Compound & Space group & Case & Functional & Remark & Maximum zone-center phonon frequency (no LO-TO splitting) [1/cm] & measured \\
\hline
PtMg$_2$Li & #225 & (001) in-plane biaxial strain of +0.5% & DFT (PBEsol) & without LO-TO splitting & 367 & - \\
TaPb$_2$TiO$_6$ & #25 & - & PET-OMat-S (machine-learned potential) & without LO-TO splitting & 604 & - \\
Be2HfCo & Fm-3m & - & DFT (PBEsol) & without LO-TO splitting & 541 & - \\
CuNi$_2$Mn & #65 & - & MACE-MPA-0 (machine-learned potential) & not the ground state; without LO-TO splitting & 263 & - \\
AuLi$_2$P & #194 & - & MACE-MPA-0 (machine-learned potential) & without LO-TO splitting & 387 & - \\
CdSnSSe & - & ultrathin sheet, +1.6% in-plane biaxial strain & PET-OMat-S (machine-learned potential) & without LO-TO splitting & 265 & - \\
Cu$_3$AgCo & #44 & - & MACE-MPA-0 (machine-learned potential) & without LO-TO splitting & 216 & - \\
Zr$_2$HfGe$_2$O$_{10}$ & #166 & - & MACE-MPA-0 (machine-learned potential) & without LO-TO splitting & 595 & - \\
Eu2MgO3 & Immm & - & MACE-MPA-0 (machine-learned potential) & without LO-TO splitting & 387 & - \\
Al3P2As & P3m1 & - & r2SCAN meta-GGA & without LO-TO splitting & 443 & - \\
cadmium sulfide & #194 & +1% uniaxial deformation along [11-20] & DFT (PBEsol) & without LO-TO splitting & 263 & CdS (F-43m): highest zone-centre phonon 246 cm⁻¹ (film, 4.1 nm, 100 K, in situ resonant Raman) \\
NiFe$_2$ & #67 & - & MACE-MPA-0 (machine-learned potential) & without LO-TO splitting & 279 & - \\
CuTi & #187 & - & DFT (PBEsol) & without LO-TO splitting & 253 & - \\
boron nitride & #42 & - & rev-vdW-DF2 & without LO-TO splitting & 1347 & BN (hexagonal, AA' stacking, P63/mmc): highest zone-centre phonon 1366 cm⁻¹ (Raman spectroscopy) \\
SiGe & #187 & (0001) in-plane biaxial strain of -0.8% & r2SCAN meta-GGA & without LO-TO splitting & 473 & Si0.5Ge0.5 (diamond-type random alloy, Fd-3m): highest zone-centre phonon 490 cm⁻¹ (film, 300 K, Raman scattering) \\
ScBN$_2$ & #38 & - & rev-vdW-DF2 & without LO-TO splitting & 1180 & - \\
Ca2ZrTiO6 & Fm-3m & - & DFT (PBEsol) & without LO-TO splitting & 886 & - \\
InScN$_2$ & #164 & +1.2% uniaxial deformation along [0001] & DFT (PBE) & without LO-TO splitting & 603 & - \\
IrMgAs$_2$ & #160 & - & PET-OMAD-S (machine-learned potential) & without LO-TO splitting & 266 & - \\
LaRbO$_2$ & #166 & - & DFT-LDA & without LO-TO splitting & 421 & - \\
PbVCs$_2$Br$_6$ & #225 & - & revPBE & without LO-TO splitting & 173 & - \\
GaBNP & P-6m2 & -0.5% biaxial strain in the (0001) plane & PET-OMat-S+D3(BJ) (machine-learned potential) & without LO-TO splitting & 990 & - \\
B2 RuAl & Pm-3m & +1% biaxial strain in the (111) plane, other dimensions held & DFT (PBEsol) & without LO-TO splitting & 319 & - \\
cubic cadmium fluoride & - & - & DFT (PBE) & without LO-TO splitting & 285 & highest zone-centre phonon 315 cm⁻¹ (300 K, Raman scattering) \\